First-principles data

Q: What does LAK give for wurtzite GaN (space group P63mc)?
A: The calculated band gap is 2.71 eV.
Experimentally, GaN (P63mc) has a band gap of 3.39 eV (wurtzite, 298 K).

Q: What does DSH give for B1 BaO?
A: The calculated band gap is 4.69 eV.
In experiments on BaO (Fm-3m), the band gap is 3.9 eV.

Task: estimate the HSE result for cubic Br6IrKRb2 (space group Fm-3m, #225).
Answer: calculated band gap 3.05 eV

Q: What does LDA give for rhombohedral CdSeSnTe (space group R3m, #160) (remark: doubtful: the gap is so narrow that the bands may be crossed or inverted)?
A: The calculated band gap is 0.12 eV.

Task: estimate the GW (G₀W₀@HSE06) result for hexagonal Br2HY (space group P6_3/mmc, #194).
Answer: calculated band gap 5.70 eV

Q: What does vdW-DF-cx give for TaNbMn (space group Imma)?
A: The calculated band gap is 0.00 eV.

Q: What does HSE give for tetragonal CuHfSc2 (space group P4/mmm, #123) (-0.5% uniaxial strain parallel to [001])?
A: The calculated band gap is 0.00 eV.

Q: What does HSE give for rhombohedral K3SeTaTe3 (space group R3m, #160)?
A: The calculated band gap is 2.02 eV.

Q: What does HSEsol give for monoclinic I6LuSb (space group C2, #5)?
A: The calculated band gap is 3.14 eV.

Task: estimate the optB88-vdW result for trigonal GeSi4Sn (space group P3m1, #156) (at 8 GPa).
Answer: calculated band gap 0.00 eV

Task: estimate the mBEEF result for trigonal AlMo2NaO8 (space group P-3m1, #164).
Answer: calculated band gap 4.27 eV
Measurements on AlMo2NaO8 (monoclinic, C2/c) find an optical gap of 4.5 eV (ceramic, diffuse reflectance).

Task: estimate the HSE result for BaSr3O4 (space group Pm-3m) (+2% biaxial strain in the (001) plane).
Answer: calculated band gap 3.76 eV

Q: What does HSE give for α-O4SnW (+2.25% equibiaxial strain in (100)) (remark: doubtful: two programs disagree under PBEsol)?
A: The calculated band gap is 2.53 eV.
In experiments on unstrained O4SnW (α, orthorhombic, Pnna), the band gap is 1.7 eV.

Task: estimate the HSE result for tetragonal Ag3Mg2Sc (space group P4/mmm, #123).
Answer: calculated band gap 0.00 eV

Task: estimate the HSE result for orthorhombic AuCa2Pd (space group Amm2, #38).
Answer: calculated band gap 0.00 eV

Task: estimate the WC result for cubic ordered Cd0.75Zn0.25O (space group P-43m, #215) (-1% equibiaxial strain in (110)).
Answer: calculated band gap 0.00 eV
Measurements on unstrained Cd0.75Zn0.25O (alloy, Fm-3m) find an optical gap of 2.8 eV.

Q: What does r²SCAN give for monoclinic ordered Al0.25In0.75P0.5Sb0.5 (space group Cm, #8)?
A: The calculated band gap is 0.56 eV.

Q: What does LAK give for trigonal CNTaTi (space group P31m, #157)?
A: The calculated band gap is 0.00 eV.

Task: estimate the HSE result for cubic BiGa4P3 (space group P-43m, #215).
Answer: calculated band gap 0.66 eV

Q: What does HSE06+D3 give for monoclinic HfS3 (space group P2_1/m, #11) (+5.4% shear, axes [100] and [010])?
A: The calculated band gap is 1.70 eV.
In experiments on unstrained HfS3 (P21/m), the band gap is 1.95 eV.

Q: What does HISS give for trigonal F2N2O6Ti (space group P-3, #147)?
A: The calculated band gap is 5.23 eV.

Q: What does HSE give for ilmenite-type ZnTiO3 (space group R-3) (+2.25% uniaxial strain along [0001], other dimensions held)?
A: The calculated band gap is 4.74 eV.
As measured, unstrained ZnTiO3 (R-3) has a band gap of 3.1 eV.

Q: What does MS-B86bl give for hexagonal PdSbSr (space group P6_3/mmc, #194)?
A: The calculated band gap is 0.00 eV.

Q: What does vdW-DF2 give for tetragonal ordered MgS0.5Se0.5 (space group P-4m2, #115) (-1.2% uniaxial strain parallel to [001])?
A: The calculated band gap is 2.77 eV.

Q: What does PBEsol+D3(BJ) give for tetragonal ordered BeSe0.5Te0.5 (space group I-42d, #122) (+1.5% equibiaxial strain in (100))?
A: The calculated band gap is 3.48 eV.

Q: What does GGA-PBEsol give for rhombohedral ordered Sn0.6Ge0.4 (space group R3m, #160)?
A: The calculated band gap is 0.00 eV.

Task: estimate the B3LYP result for monoclinic ClGa (space group C2/m, #12) (+3.6% shear, axes [100] and [010]).
Answer: calculated band gap 1.68 eV

Task: estimate the HISS result for orthorhombic CdCu2HfSe2Te2 (space group Fmm2, #42) (-0.5% equibiaxial strain in (001)).
Answer: calculated band gap 1.90 eV

Task: estimate the HSEsol result for rhombohedral AgInSe2 (space group R-3m, #166) (+1.5% uniaxial strain parallel to [1-100]).
Answer: calculated band gap 0.25 eV
Measurements on unstrained AgInSe2 (I-42d) find a band gap of 1.2 eV.

Task: estimate the HSE result for Zr6C (space group P-31m).
Answer: calculated band gap 0.00 eV

Task: estimate the DD-PBE0 result for tetragonal ordered Sc0.25Ga0.25Al0.5N (space group P-42m, #111) ((001)-plane biaxial strain: +1.5%, cell clamped out of plane).
Answer: calculated band gap 4.17 eV

Q: What does rVV10 give for rhombohedral SSiTe (space group R-3m, #166) (-0.75% equibiaxial strain in (0001))?
A: The calculated band gap is 0.00 eV.